DFT results

PET-OMat-S (machine-learned potential) predicts that Pt3Ni4 (C2/m) has a cell volume per atom of 13 A^3/atom.
PBEsol gives a (110)-oriented NiRu surface (P4/mmm, tetragonal) (7.2 Å thick film) a calculated band gap Eg of 0.0 eV.
PBE predicts that a (001) film of molybdenum digermanide (MoGe₂) (thickness: approx. 12 Å) has a calculated band gap Eg of 0.0 eV.
PBEsol predicts that the (11-20) surface of LiCuClBr (P3m1) (11.6 Å film) has an E_vac − E_CBM of 3.1 eV.
r2SCAN predicts that a (112̄0)-oriented TiP-type zirconium monoarsenide surface (P6₃/mmc, hexagonal) (9.5 Å thick film) has a calculated band gap Eg of 0.0 eV. Experiment gives bulk ZrAs (P63/mmc) a band gap of 0 eV (metallic, no gap).
PBEsol predicts that BrClCs₂ (P4/mmm, tetragonal) has a conduction-band effective mass of 0.31 m_0.
PBE+D3(BJ) predicts that InGaS2 (P-3m1) has a cell volume per atom of 24 A^3/atom.
PBEsol gives a (010)-oriented AsPTiW surface (Imm2, orthorhombic) (8.3 Å thick film) an E_surf of 2.4 J/m^2.